Calculated properties

| compound | space group | case | method | remark | result | experiment |
|---|---|---|---|---|---|---|
| tetragonal Y<sub>5</sub>Pd<sub>2</sub>Bi | No. 140 | - | DFT (PBEsol) | - | calculated band-gap energy 0.00 eV | - |
| rhombohedral ordered MgSe<sub>0.4</sub>Te<sub>0.6</sub> | No. 160 | - | DFT (PBE) | - | E<sub>form</sub> -1.00 eV/atom | - |
| GeSi2C2 | R3m | - | GFN1-xTB (tight binding) | doubtful: it relaxed to a cell whose proportions differ from the given one's by over 8% | lowest zone-center optical phonon frequency (negative if imaginary) -66.82 cm^-1 | - |
| trigonal MgSi<sub>2</sub> | No. 164 | - | WC | - | calculated band-gap energy 0.00 eV | - |
| orthorhombic LuScAlN<sub>3</sub> | No. 44 | - | r2SCAN meta-GGA | - | calculated minimum direct band gap 1.553 eV | - |
| Fe2CoNi | P4/mmm | - | PET-OMat-S (machine-learned potential) | - | average volume per atom 11.4 Å³ per atom | - |
| NiSi2 | Fm-3m | at 12 GPa | WC | - | DOS near E<sub>F</sub> (about ±0.2 eV) 0.290 states/eV per atom; mean magnitude of the group velocity on the Fermi surface 6.340 10⁵ m/s | - |
| orthorhombic WCoPtNi | No. 47 | - | WC | - | DOS near E<sub>F</sub> (about ±0.2 eV) 1.312 states/eV per atom | - |
| cubic MnCo<sub>2</sub>Ge | No. 225 | - | DFT (PBE) | - | DOS near E<sub>F</sub> (about ±0.2 eV) 0.327 states/eV per atom; mean magnitude of the group velocity on the Fermi surface 5.080 10⁵ m/s; electron spin polarization in an energy window around E<sub>F</sub> 95.88 %; maximum local spin moment 3.058 μB; isotropically averaged Drude plasma energy 4.512 eV; ρ × λ (directional average) 13.22 10⁻¹⁶ Ω m² | ordered moment = 3.25 μB (for Mn, XMCD) |
| orthorhombic Al<sub>3</sub>N<sub>2</sub>P | No. 38 | - | PBE+D4 | doubtful: it relaxed to a cell whose proportions differ from the given one's by over 8% | conduction-band effective mass 0.21 mₑ | - |
| breithauptite (nickel monoantimonide) | No. 194 | +2% biaxial strain in the (0001) plane, other dimensions held | DFT (PBEsol) | - | lowest zone-center optical phonon frequency (negative if imaginary) 116.2 cm^-1 | - |
| Nb3CN2 | C2/m | - | PET-MAD-S 1.6 (machine-learned potential) | - | G<sub>Hill</sub> 125.2 GPa; modulus of elasticity (Hill average) 323.4 GPa; ν (Hill average) 0.291; longitudinal wave speed c<sub>L</sub> in a polycrystal 7.279 km s⁻¹; speed of sound (shear waves, polycrystal) 3.952 km s⁻¹; Debye characteristic temperature from elastic data 590.2 K | - |